Cd2NbO6Ti in R-3; HSE06; net spin moment: 0.00 Bohr magnetons per atom
Na2NiO4Ti in P2/c; r²SCAN+U; V/N: 10.4 A^3/atom
Ba2Cd(BO3)2 in Ccce; r²SCAN0; calculated bandgap energy: 5.75 eV
In4Al15BAs20 in P1, (10-1) surface; r²SCAN+rVV10; surface energy per unit area: 0.82 J m⁻²
Ga4Ge19Rb4(111) surface in P-43n; r²SCAN (remark: may be polar); surface energy per unit area: 0.83 J m⁻²
Te2SeO7 in Pmn21; r²SCAN; V/N: 15.7 A^3/atom
CHf2Se MAX phase; r²SCAN; formation energy from the elements: -1.31 eV/atom
HfSr2Te4 in Pbam; r²SCAN+rVV10; crystal density: 5.92 g/cm³; signed distance to the hull of all other phases (positive above): 86 meV atom⁻¹; cohesive energy per atom: 4.44 eV/atom
TiNi4H in P4/m; r²SCAN; V/N: 9.7 A^3/atom
w-boron nitride(10-10) surface in P63mc; r²SCAN; surface energy per unit area: 2.16 J m⁻²
BeCl2 (beryllium dichloride) in Pa-3, (100) facet; r²SCAN; surface energy per unit area: 0.24 J m⁻²
Cl4CuGa in P-42c, temperature: 300, bands: hse06, carriers: electrons, doping: 19; strained cells' levels (r²SCAN, without spin-orbit coupling); electron deformation potential: 1.4 eV
Y2VO5 in C2/c; r²SCAN+U; formation energy from the elements: -3.40 eV/atom
F10K4Ni3(001) surface in I4/mmm; r²SCAN+U; surface energy per unit area: 0.22 J m⁻²
Bi2FeGaO6 in Pc; r²SCAN+U; crystal density: 8.59 g/cm³
SnSe (tin(II) selenide) in Cmc21; HSE06; V/N: 27.8 A^3/atom; vs experiment: SnSe (Fm-3m): volume = 27.27 Å³/atom (diffraction)
Pd5TlGe in P4/mmm; r²SCAN; V/N: 16.4 A^3/atom
baddeleyite titania; r²SCANh; calculated smallest valence-to-conduction band separation at the same k-point: 3.68 eV; crystal density: 4.61 g/cm³; signed distance to the hull of all other phases (positive above): 47 meV atom⁻¹; vs experiment: density = 4.72 g/cm³ (akaogiite); TiO2 (anatase, I41/amd): smallest direct gap = 3.98 eV (experiment quoted from earlier work)
CuSbTe in Pnma; r²SCAN; formation energy from the elements: -0.08 eV/atom
MoN4WZn in R3m; HSE06; calculated smallest valence-to-conduction band separation at the same k-point: 2.21 eV
Nb2S6Ti in P-3m1; linear response in PBEsol; EPC constant λ: 1.01
chalcopyrite N2NaP, temperature: 300; Boltzmann equation in the hybrid HSE06; HSE06-BTE ⟨κ_l⟩ at 300 K: 16.08 W/m·K; smallest eigenvalue of the HSE06 κ_l tensor at 300 K: 14.6 W/m·K; κ_ph anisotropy ratio (max/min, 300 K, HSE06-BTE): 1.15; average phonon broadening relative to mode frequency at 300 K from the BTE with the HSE06 hybrid functional: 1.37 %; wave-like tunneling fraction of κ_L at 300 K from the Boltzmann transport equation with HSE06: 2.45 %
Ge2PtRb6S8 in P-1; HSE06; calculated smallest valence-to-conduction band separation at the same k-point: 3.34 eV; calculated band gap with SOC: 3.28 eV
CdSnAsP in I212121, (013) surface; r²SCAN+rVV10; IP: 5.01 eV
Rb2(OH)I in P4mm; HSE06; calculated smallest valence-to-conduction band separation at the same k-point: 4.44 eV; calculated band gap with SOC: 4.41 eV
F4Nb3O14Rb2W3 in Pmm2; r²SCAN, for the best-conducting or the mean polarisation; ħω_p of the lowest plasmon (most conductive polarisation or polarisation average): 1.83 eV
Hg3ZnS4 in Pmn21; perturbation theory (r²SCAN); electronic relative permittivity ε_el provided to AMSET: 8.2
Cu2InGaO4 in P-3m1; HSE06 with spin-orbit coupling where it matters, over all directions; electron band mass: 0.47 mₑ
B3Cr5 in I4/mcm; phonons alone in r²SCAN, at 300 K; electron MFP at 300 K (r²SCAN, incl. SOC correction if any): 3.2 nm; intrinsic (phonon-limited) resistivity ρ_e-ph at T = 300 K (r²SCAN plus SOC correction, if any): 26.53 μΩ-cm
CaGe2O5 in P-1; r²SCAN+rVV10; formation energy from the elements: -2.35 eV/atom
HLiNb2O3Ta in P4/mmm; r²SCAN; modulus of rigidity: 112 GPa; Young modulus: 289 GPa
B2C2Mg in Pbcn; r²SCAN; V/N: 9.5 A^3/atom